Computed values

Calculations on CoPdSi4 [P4/mmm] with PET-OMat-S (machine-learned potential) yield an E_form of -0.35 eV/atom.
Calculations on Ga2AlP3 [I-4m2] with MACE-MPA-0 (machine-learned potential) yield an elastic constant C44 of 54.88 GPa, a Poisson's ratio (Voigt–Reuss–Hill average) of 0.287, a Vickers hardness H_V from an empirical formula of 6.398 GPa, a polycrystalline P-wave velocity of 6.420 km/s, a transverse wave speed c_T in a polycrystalline solid of 3.507 km/s and an elastic Debye temperature θ_D of 423.2 K.
With LDA, we obtain for ordered PbGeSe1.5Te1.5 [Cm] a cell parameter a of 18.80 Å, a b-axis length of 4.056 Å, a cell parameter along the c axis of 7.094 Å, a mass density of 7.445 g cm⁻³, an average distance from each atom to its closest neighbor of 2.747 Å and an interaxial angle β in the conventional cell of 103.4 deg.
Calculations on Hf3S2Se3Te [P3m1] (+1.2% biaxial strain in the (0001) plane) with rev-vdW-DF2 (remark: doubtful) yield a D(E) averaged from about 0.2 eV below to about 0.2 eV above E_F of 0.123 states/eV per atom.
Calculations on Li2VNbO6 [R-3] with PBE yield a softest optical mode frequency at q = 0 (negative if unstable) of -353.0 cm⁻¹.
Calculations on YbNiSb [F-43m] with PBEsol yield a cell parameter a of 6.261 Å, a mass density of 9.565 g cm⁻³, an average distance from each atom to its closest neighbor of 2.711 Å, a smallest first-neighbour distance of nickel of 2.711 Å and a maximum first-shell Ni–neighbour separation r_max of 2.711 Å. In experiments on it, a = 6.238 Å (diffraction).
Calculations on Rh3Si2 [P-3m1] (+1% biaxial strain in the (0001) plane) with PBEsol (remark: without LO-TO splitting) yield an ω_max(Γ) of 354 cm⁻¹.
Calculations on RuCo3Si4 [R3] (shear strain of +1.8% between the [1-100] and [0001] directions) with PBEsol yield a D(E) averaged from about 0.2 eV below to about 0.2 eV above E_F of 0.603 states/eV per atom, a spin polarisation in the vicinity of the Fermi level of -36.17 %, a maximum local spin moment of 0.248 μ_B, an energy relative to the unstrained structure of 1.247 meV/atom and a shear stress σ_s of 1.986 GPa.
With LDA, we obtain for TiSi3O8 [R3m] (remark: doubtful: it includes the strain energy of another functional's geometry) an E_form of -2.99 eV/atom.
Calculations on ScInAl2N4 [I-4] with optB88-vdW yield an E_form of -1.26 eV/atom.
With PBE, we obtain for In3ScO6 [R3] (remark: doubtful) a hole effective mass m_h* harmonically averaged over directions of 2.037 mₑ.
Calculations on ordered ZnSn0.5Ge0.5O3 [R3] (uniaxial [0001] strain of +3%, laterally clamped) with PBEsol yield an effective mass of electrons of 0.18 mₑ.